At the GLLB-SC level, Ge2As2Te5 in P-3m1 (+2% uniaxial strain along [11-20]) shows an electron effective mass of 0.08 electron masses.
According to DFT (PBEsol), zinc-blende PbTe in F-43m has a volume of 47 Å³ per atom. As measured, PbTe (Fm-3m) has a volume of 33.60 Å³/atom (diffraction).
At the r2SCAN meta-GGA level, FeCoPdNi in Pmmm, orthorhombic ((100) plane strained biaxially by +1.5%) (remark: doubtful) shows a mean Fermi velocity of 5.111 10⁵ m/s.
According to WC, Na2PtO3 in Fddd, orthorhombic ((001) plane strained biaxially by -3%) (remark: doubtful) has an electron effective mass of 1.80 electron masses.
At the vdW-DF-C09 level, Ta3NbCr2N6 in Pm, monoclinic (spins antiparallel between neighbouring (001) planes) (remark: doubtful: it includes the strain energy of another functional's geometry) shows an energy relative to the ferromagnetic start of 53.23 meV per Cr atom.
According to DFT (PBE), Cu3Pd5 in I4/mmm, tetragonal has a density of states within about 0.2 eV of the Fermi level of 0.816 states/eV per atom.
At the DFT (PBE) level, HfZrTi2N4 in Cmmm, orthorhombic shows a formation energy of -1.7 eV per atom.
At the DFT (PBE) level, ordered CdSe0.75S0.25 in P-43m, cubic ((001) plane strained biaxially by +1%) shows an energy relative to the unstrained cell of 0.589 meV/atom and a mean in-plane stress, positive in tension of 0.409 GPa.
According to r2SCAN meta-GGA, a 2D sheet of BiAs3Se3Te3 (remark: doubtful) has an ionization energy of 5.3 eV.
At the LDA+U level, cubic perovskite CaMnO3 shows a theoretical band gap of 0.6 eV. Experiment gives CaMnO3 (Pnma) an optical gap of 1.55 eV (at room temperature, from the onset of optical conductivity).
At the SevenNet-0 (machine-learned potential) level, half-Heusler MgPtSb shows a volume of 21 Å³ per atom.
According to DFT (PBEsol), SnGeSi10 in Cm, monoclinic has a theoretical band gap of 0.2 eV.
According to r²SCAN+rVV10, Ge4SSeTe2 in Pm, monoclinic ((001) plane strained biaxially by -1.6%) has a theoretical smallest direct gap of 0.679 eV.
According to PET-OMat-S (machine-learned potential), trigonal Te ((0001) plane strained biaxially by +1%) has a lowest optical phonon at the zone centre (negative if imaginary) of 75.38 cm⁻¹.
At the HSE06@PBE level, HfGeO4 in Cmmm, orthorhombic ((001) plane strained biaxially by +2%) shows a theoretical band gap of 3.5 eV.
At the PET-OMat-S (machine-learned potential) level, GaAl2 in P-3m1, trigonal ((0001) plane strained biaxially by -1.2%) shows a volume of 17 Å³ per atom.